Computed values

Within rVV10, WTeSe$_4$ (space group P2/m) (remark: doubtful: the cell and its end members may not have kept one structure) is found to have an enthalpy of mixing ΔH$_{mix}$ from the R$\bar{3}$m end members TeSe$_2$ and WSe$_2$ of 82.33 meV atom⁻¹.
ZnCd$_5$O$_6$ (space group R32) was studied in PET-OMat-S (machine-learned potential), where its volume per atom equals 15 Å³/atom.
Within DD-RSH-CAM, ScZnAlO$_4$ (space group R3m) (under uniaxial strain of +2.4% in the [0001] direction, other dimensions fixed) is found to have a calculated smallest valence-to-conduction band gap at the same k-point of 6.405 eV.
Cd3Hg3Se5Te (space group P3m1) was studied in N12, where its volume per atom equals 30 Å³/atom.
ordered Ga$_{0.75}$Al$_{0.25}$As$_{0.25}$Sb$_{0.75}$ (space group P3m1) (-2% strain applied along the [11$\bar{2}$0] axis) was studied in hybrid DFT (HSE06), where its volume per atom equals 27 Å³/atom.
Within DFT (PBEsol), Ba$_2$GaNbO$_6$ (space group Fm$\bar{3}$m) (remark: doubtful) is found to have an orientationally averaged effective hole mass (harmonic average) of 1.277 m0.
Hf6PtAl2 (space group P-62m) was studied in HSEsol, where its calculated E$_{gap}$ equals 0.0 eV.
Hg$_7$SeTe$_6$ (space group R3m) was studied in DFT (LDA), where its E$_{form}$ equals -0.1 eV/atom.
Ta$_3$Cr (space group P4/mmm) (ε$_{biax}$ = +2% in the (100) plane) was studied in r2SCAN+SOC, where its volume per atom equals 17 Å³/atom.
ScSbO$_4$ (space group P2/c) was studied in SevenNet-l3i5+D3(BJ) (machine-learned potential), where its lowest zone-centre optic mode frequency (negative when imaginary) equals 150.7 1/cm.
Within r2SCAN+SOC, ordered LuCuSTe$_{0.5}$Se$_{0.5}$ (space group Cm) is found to have an E$_{form}$ of -1.3 eV/atom.
beta-cristobalite silica (space group I$\bar{4}$2d) (+4.5% biaxial strain in (110), no Poisson relaxation) was studied in r2SCAN+D3(BJ), where its strain-induced change in total energy equals 16.68 meV atom⁻¹ and its mean in-plane stress σ$_∥$ (positive = tensile) equals 3.879 GPa.
Within DFT (PBEsol), MnCoNiIn (space group F$\bar{4}$3m) is found to have a lowest zone-centre optic mode frequency (negative when imaginary) of 201.2 1/cm.
Within optB88-vdW, Sn$_2$Ge$_5$Pb (space group R3m) is found to have a volume per atom of 30 Å³/atom.
Within DFT (r2SCAN), ordered In$_{0.5}$Ga$_{0.5}$P$_{0.25}$As$_{0.75}$ (space group R3m) (at 4 gigapascals) is found to have a calculated smallest valence-to-conduction band gap at the same k-point of 0.453 eV.
Mg2In3GaO8 (space group R-3m) (-2.4% biaxial strain in the (11-20) plane) was studied in DFT (r2SCAN) (remark: without LO-TO splitting), where its ω$_{max}$(Γ) equals 655 1/cm.
LaCa (space group R-3m) was studied in RPA@r2SCAN, where its E$_{form}$ equals 0.1 eV/atom.
Within DFT (PBEsol), MnGa$_2$SO$_3$ (space group P1) (remark: not the ground state) is found to have an electron effective mass of 0.24 m0.
Within DFT (PBEsol), BaRhGa$_3$ (space group I4mm) (remark: without LO-TO splitting) is found to have an ω$_{max}$(Γ) of 198 1/cm.
Within WC, Ag$_2$ZnSiO$_4$ (space group Pc) (+1% strain applied along the [001] axis) is found to have a strain-induced change in total energy of 0.168 meV atom⁻¹ and a longitudinal stress in uniaxial tension (+) or compression (−) of 0.399 GPa.
Mg$_3$Y$_6$Cu$_2$Ni (space group Cmmm) (ε$_{biax}$ = -0.5% in the (010) plane) was studied in PET-OMat-S (machine-learned potential) (remark: without LO-TO splitting), where its ω$_{max}$(Γ) equals 232 1/cm.
Within HSE06+D3, In$_2$TeS$_4$ (space group C2/m) (ε$_{biax}$ = -1.5% in the (001) plane) is found to have a volume per atom of 27 Å³/atom.
BaIr$_2$Cd (space group R$\bar{3}$m) was studied in DFT (PBEsol) (remark: doubtful), where its average v$_F$ equals 2.990 10⁵ m/s.
Within optB86b-vdW, Hf$_2$TiMoN$_4$ (space group P2/m) (remark: doubtful: it includes the strain energy of another functional's geometry) is found to have an E$_{form}$ of -1.6 eV/atom.
Within PET-MAD-S 1.6+D3(BJ) (machine-learned potential), ordered Cs$_{0.5}$Rb$_{0.25}$K$_{0.25}$Cl (space group P2/m) is found to have a bulk modulus of 17 GPa.
CaPdGa2Ge (space group I4mm) was studied in r2SCAN+rVV10, where its density of states N(E) averaged over approximately E$_F$ ± 0.2 eV equals 0.298 states/eV per atom.
MgLa4Ga (space group P4/mmm) was studied in PET-MAD-S 1.6 (machine-learned potential), where its bulk modulus equals 29 GPa.
Ag$_3$Ge (space group Pm$\bar{3}$m) was studied in DFT (LDA), where its volume per atom equals 16 Å³/atom.
Within rigid-ion Morse (force field), zinc metasilicate (space group Amm2) is found to have a volume per atom of 13 Å³/atom. When ZnSiO3 (C2/c) is measured, the volume is 11.05 Å³/atom (diffraction).
Within OFR2, ordered Hf$_{0.25}$Ti$_{0.75}$GaSb (space group I4mm) is found to have an E$_{form}$ of -0.3 eV/atom.
Sb2Se2Te (space group R3m) (-1% uniaxial strain along [0001]) was studied in r2SCAN+D3(BJ) (remark: without LO-TO splitting), where its ω$_{max}$(Γ) equals 195 1/cm.
Y$_2$ZrN$_3$ (space group C2/m) was studied in MACE-MPA-0 (machine-learned potential), where its ω$_{max}$(Γ) of the simulation cell equals 530.9 1/cm.